{"formula": "PtGeS", "sg": "Pmn2_1", "xc": "HSE06", "calculated least direct gap [eV]": 1.72}
{"formula": "rubidium triiodide", "sg": "Pnma", "expt.": "formation enthalpy = -346.4 kJ/mol, or -0.8976 eV/atom (298.15 K, National Bureau of Standards evaluation of solid-state cell and decomposition-pressure data)", "xc": "r2SCAN+rVV10", "formation energy [eV/atom]": -0.91}
{"formula": "SnP2S6", "sg": "R3", "xc": "r2SCAN+rVV10", "formation energy [eV/atom]": -0.37}
{"formula": "1H-CaAlSi", "sg": "P-6m2", "xc": "r2SCAN+rVV10, from the optical spectrum", "plasma energy of the free electrons [eV]": 4.37}